Simulation summary

[DFT-PBEsol] Ga2Ni4La3 (C2/m, no. 12): average volume per atom = 19 Å³ per atom [measured: volume 19.89 Å³/atom (diffraction)]
[DFT-PBEsol] TiAl3-type InPd3, uniaxial strain ε = +3% along [100]: average volume per atom = 16 Å³ per atom
[r²SCAN+D3(BJ)] BiSbP2Te6 (Cm, no. 8), biaxially strained by -1.5% in the (100) plane: average volume per atom = 30 Å³ per atom
[r²SCAN+D3(BJ)] ordered In0.25Ga0.75TlSe2 (P3m1, no. 156), biaxially strained by +1% in the (0001) plane: average volume per atom = 28 Å³ per atom
[PET-MAD-S 1.6 (machine-learned potential)] In2AgNaSe4 (Ama2, no. 40): average volume per atom = 29 Å³ per atom
[r²SCAN+D3(BJ)] GaAgSTe (P3m1, no. 156): average volume per atom = 23 Å³ per atom
[DFT-r2SCAN] Mo8W2Nb (C2/m, no. 12), biaxially strained by +1.2% in the (001) plane: average volume per atom = 16 Å³ per atom
[rev-vdW-DF2] W2MoSe3Te3 (P3m1, no. 156): average volume per atom = 23 Å³ per atom
[PET-OMAD-S (machine-learned potential)] AgPbSeF (P4/nmm): average volume per atom = 20 Å³ per atom
[DFT-PBEsol] disodium hexafluoroiridate (P-31m, no. 162), at 5 gigapascals: average volume per atom = 12 Å³ per atom
[PET-OMat-S+D3(BJ) (machine-learned potential)] C12H10Cl2HgN2O4 (P-1), at 1 GPa: average volume per atom = 11 Å³ per atom [measured: C12H10Cl2HgN2O4 (P-1) at ambient pressure: volume 11.63 Å³/atom (298 K, diffraction)]
[HSE12s] CuPtCoTi (Pmmm, no. 47), at 6 gigapascals: average volume per atom = 13 Å³ per atom